Computed values

We ran r2SCAN+rVV10 on K5NaO2Se (space group P4/mmm) and found that its volume is 29.0 Å^3/atom. When WDyO₄Br (space group P1̄, #2) is calculated with DFT-r2SCAN, the volume is 17.8 Å^3/atom. When GaTiY (space group P4/nmm, #129) is calculated with DFT-r2SCAN, the volume is 21.8 Å^3/atom. We ran DFT-r2SCAN on Al₂Ag₄Y (space group I4/mmm, #139) and found that its volume is 18.3 Å^3/atom. When Sr₂Na₃F₇ (space group I4/mmm, #139) is calculated with DFT-r2SCAN, the volume is 19.6 Å^3/atom. When Hg₇Ag₂P₈I₆ (space group C2/m, #12) is calculated with r2SCAN+rVV10, the volume is 25.9 Å^3/atom. Experiment gives it a volume of 25.70 Å³/atom (173 K, diffraction). When Pt₃Ni₃Hf₂ (space group Pmmm, #47) is calculated with DFT-r2SCAN, the volume is 14.5 Å^3/atom. When Na2LaPuO6 (space group P21/c) is calculated with r2SCAN+U, the volume is 14.4 Å^3/atom. We ran r2SCAN+rVV10 on HfCu₂K₂Te₄ (space group C222, #21) and found that its volume is 29.7 Å^3/atom. When Ga₂Y (space group Imma, #74) is calculated with DFT-r2SCAN, the volume is 20.1 Å^3/atom. Measurements on Ga2Y (P6/mmm) find a volume of 21.10 Å³/atom (diffraction). We ran DFT-r2SCAN on WBaO₂F₄ (space group P2/c, #13) and found that its volume is 15.6 Å^3/atom. We ran r2SCAN+U+rVV10 on Sn₂CrInCl₈ (space group P1̄, #2) and found that its volume is 26.3 Å^3/atom. When C10H15N3OS (space group P-1) is calculated with r2SCAN+rVV10, the volume is 9.1 Å^3/atom. We ran DFT-r2SCAN on AuAg₂Pd (space group F4̄3m, #216) and found that its volume is 16.8 Å^3/atom. When CuCm₂O₄ (space group I4/mmm, #139) is calculated with r2SCAN+U, the volume is 13.4 Å^3/atom. When AgCu2TeSe (space group P21/m) is calculated with DFT-r2SCAN, the volume is 20.9 Å^3/atom.